First-principles data

## SnPd5 (C2)
HSE06 results
elastic Debye temperature: 261.8 K

## Ca5B3O9F (Cm), +1.5% uniaxial strain along [010]
PBEsol results
remark: without LO-TO splitting
top optical phonon: 1319 cm⁻¹

## Cu3YLa2O6 (C2/m)
N12 results
remark: doubtful: it includes the strain energy of another functional's geometry
energy of mixing from LaCuO2 and YCuO2 in the R-3m structure: 8.677 meV/atom

## rhombohedral V2O3
PBEsol results
remark: doubtful
volume: 9.4 Å³ per atom
experiment: volume = 9.86 Å³/atom (diffraction)

## ordered In0.5GaAl1.5As2Bi (Cm)
MACE-MPA-0 (machine-learned potential) results
bulk modulus: 49 GPa

## BeMgSe2 (P-4m2)
r²SCAN results
remark: doubtful: the cell and its end members may not have kept one structure
energy of mixing from MgSe and BeSe in the F-43m structure: 75.11 meV/atom

## Ta2MnVPt4 (Cmmm)
PET-OMat-S (machine-learned potential) results
transverse speed of sound in a polycrystal: 2.570 km/s
elastic Debye temperature: 343.6 K

## MnFeNb2 (Fm-3m)
HSE06 results
remark: doubtful
shear modulus (Hill average): 55.82 GPa
Young's modulus (Hill average): 145.2 GPa
elastic constant C11: 193.1 GPa
elastic constant C12: 85.35 GPa
elastic constant C44: 57.16 GPa
Poisson's ratio (Hill average): 0.300

## CsRbPdH4 (Pmmm)
WC results
energy of formation: -0.29 eV per atom

## Zn2CdSeTe2 (P3m1)
Stillinger-Weber (force field) results
lowest optical phonon at the zone centre (negative if imaginary): 50.48 cm⁻¹

## MgBa2B2S6 (C2/m)
r2SCAN+D3(BJ) results
remark: doubtful: it includes the strain energy of another functional's geometry
energy of formation: -1.54 eV per atom

## Mg2CdZn2Se5 (I-4m2)
HISS results
lowest optical phonon at the zone centre (negative if imaginary): 41.07 cm⁻¹

## TlFe6Ge (P4/mmm)
HSE06 results
theoretical band gap: 0.00 eV

## rhombohedral Sb2Te3 (R-3m), -1.6% uniaxial strain along [1-100]
r2SCAN+rVV10 results
volume: 32.8 Å³ per atom
experiment: unstrained Sb2Te3 (R-3m): volume = 31.24 Å³/atom (diffraction)

## SnHgSe2 (P63mc)
LDA results
shear modulus (Hill average): 9.07 GPa
Young's modulus (Hill average): 25.03 GPa
elastic constant C11: 39.55 GPa
elastic constant C12: 28.56 GPa
elastic constant C13: 24.77 GPa
elastic constant C33: 96.90 GPa

## AlAu2Y (Fm-3m)
AM05 results
density of states within about 0.2 eV of the Fermi level: 0.420 states/eV per atom

## AgSr2As (Fm-3m)
HSE06 results
remark: doubtful: the gap is so narrow that the bands may be inverted
mean electron mass: 0.14 electron masses

## CrMgO4 (I41/amd)
r²SCAN results
energy of formation: -2.15 eV per atom
experiment: CrMgO4 (phase not stated): formation enthalpy = -321.1 kcal/mol (298 K)

## CaRh2TlSi (I4mm), at 5 GPa
PBEsol results
volume: 18.2 Å³ per atom

## scheelite LuNbO4 (I41/a)
HSE12s results
theoretical band gap: 5.63 eV

## Rb2CsPF6 (R3)
SevenNet-0 (machine-learned potential) results
energy of formation: -2.43 eV per atom

## Zn2AuSrGe (I4mm)
PBEsol results
remark: without LO-TO splitting
top optical phonon: 202 cm⁻¹

## ZnInTlSiTe4 (I222)
BEEF-vdW results
mean electron mass: 0.43 electron masses

## zinc-blende ZnO
PET-OMat-S (machine-learned potential) results
volume: 12.4 Å³ per atom
experiment: ZnO (P63mc): volume = 11.90 Å³/atom (293 K, diffraction)